Formula, Symmetry, System, Theory, Remark, Result, measured
Zr₂PbC, P6₃/mmc, -, r2SCAN meta-GGA, -, mean atomic volume 18.7 A^3/atom, -
Cu₃MgFe₂O₈, R3̄m, -, r²SCAN+U, -, mean atomic volume 10.2 A^3/atom, -
alpha-tetraphosphorus heptasulfide, -, -, r²SCAN+rVV10, -, G-modulus 6 GPa; E 16 GPa, -
antiperovskite Sr₃BiN, -, -, QSGW, -, minimum direct band gap (QSGW) 1.60 eV, "band gap = 0.89 eV (powder, diffuse reflectance)"
C₆H₄B₂N₂SeCl₆, C2/c, -, r2SCAN meta-GGA, -, electronic contribution to the dielectric constant from r2SCAN 3.23, -
In₃₂P₃₁N, P4̄3m, -, r²SCAN+rVV10, -, density 4.80 g cm⁻³; energy above the convex hull of competing phases 18 meV/atom; cohesive energy 3.45 eV atom⁻¹, -
CeIrAsN, P4/nmm, -, r2SCAN meta-GGA, -, elongation ratio of the Wulff shape 1; ECS flatness 1.62; area-weighted mean surface energy from the Wulff construction 1.05 J m-2; formation energy at a particle size of 5 nm -1.008 eV atom⁻¹; degree of sphericity of the equilibrium crystal habit 0.89; area fraction of {001} facets in the Wulff shape 14 %, -
Sc3NiAl3Si2, P-62m, -, r2SCAN meta-GGA, -, B0 114 GPa, -
Heusler Ru₂NbAl (210), -, -, r²SCAN+rVV10, -, E_surf 3.43 J m-2, -
Mo4N3, Imm2, -, r2SCAN meta-GGA, -, mean atomic volume 10.8 A^3/atom, -
rhombohedral LaCuO₃, -, -, DFT (PBEsol), -, density 7.38 g cm⁻³; energy above the convex hull of competing phases -18 meV/atom; electronic density of states at the Fermi level N(EF) 0.28 per eV per atom, -
NdCoGa, Pnma, -, r2SCAN meta-GGA, 4f moments left out, net magnetization 0.00 μB/atom, -
HfTa₂C, Cmmm, -, r²SCAN+rVV10, -, density 14.44 g cm⁻³; energy above the convex hull of competing phases 85 meV/atom; cohesive energy 8.27 eV atom⁻¹; electronic density of states at the Fermi level N(EF) 0.52 per eV per atom, -
ZnSn₂As₃ (010), Cc, -, r2SCAN meta-GGA, -, ΔE_ads of undissociated H₂ at the r²SCAN level -0.05 eV, -
Zr₁₆H, P3m1, NSP calculation, r2SCAN meta-GGA, -, calculated energy band gap 0.00 eV, -
UNb₂O₇, Cmcm, -, r2SCAN meta-GGA, -, calculated energy band gap 0.00 eV, -
LiLa3MnO7, P21/m, -, r²SCAN+U, -, E_f -3.20 eV atom⁻¹, -
Al₂WO₆, P3̄1m, Si substitutional on Al (Si_{Al}), the study of a defect in HSE06 (with r²SCAN's lattice and size correction), -, "deepest defect energy level above the VBM or below the CBM, whichever is closer (DFT-HSE06) 0.63 eV; HSE06 depth of the Si donor level below the CBM 0.63 eV", -
Bi₄O₇, P1̄, neutral Bi vacancy defect (Vac_{Bi}), r2SCAN meta-GGA, -, change in total cell magnetization due to one vacancy 1 μB, -
EuZnIn₂Sn, I4mm, -, r²SCAN+rVV10, -, mean atomic volume 25.3 A^3/atom, -
Cu₁₆AsP₁₅N₃₂, I4̄, -, r²SCANh, -, calculated band-gap energy (incl. SOC) 2.99 eV; density 5.41 g cm⁻³; energy above the convex hull of competing phases 27 meV/atom, -
CsBaBi, Pnma, -, r²SCAN+rVV10, -, net magnetization 0.00 μB/atom, -
La₂MgRh₄Ge₃ (001), P4̄m2, -, r2SCAN meta-GGA, -, E_surf 1.25 J m-2, -
TiNbB3, Cmcm, (010) surface, r2SCAN meta-GGA, -, E_surf 3.41 J m-2, -
FePd₂Cu, P4/mmm, -, r2SCAN meta-GGA, -, net magnetization 0.94 μB/atom, -
Cu₂TeCl₂, P1̄, -, HSE06 hybrid DFT, -, calculated direct band gap 0.55 eV; calculated band-gap energy (incl. SOC) 0.47 eV, -
Rb₂NpF₆, Cmcm, -, r2SCAN meta-GGA, -, density 5.52 g cm⁻³; energy above the convex hull of competing phases -29 meV/atom; cohesive energy 4.87 eV atom⁻¹, -
AgCuZnSiTe4, I-4, -, r2SCAN meta-GGA, -, G-modulus 22 GPa; E 57 GPa, -
Ti₃Ru₄Si (101̄7), R3̄m, -, r2SCAN meta-GGA, -, E_surf 3.02 J m-2, -
HgGa₄Sb₄Te, R3m, -, r2SCAN meta-GGA, -, electronic contribution to the dielectric constant from r2SCAN 15.82, -
dirubidium peroxide, Immm, -, r2SCAN meta-GGA, -, electronic contribution to the dielectric constant from r2SCAN 2.57, -
HfGe₂O₆, C2/c, -, r²SCAN+rVV10, -, mean atomic volume 13.8 A^3/atom, -